{"compound": "CsCl-type AuCs", "space_group": "Pm-3m, no. 221", "system": "-2.4% uniaxial strain along [001]", "method": "HSE06@PBE", "calculated E_g [eV]": 1.20, "measured": "unstrained AuCs (Pm-3m): optical gap = 2.6 eV (optical absorption)"}
{"compound": "cubic PbTiO3", "space_group": "Pm-3m", "method": "LDA (VWN)", "harmonic average of the effective mass of holes over crystal directions [m_0]": 0.415}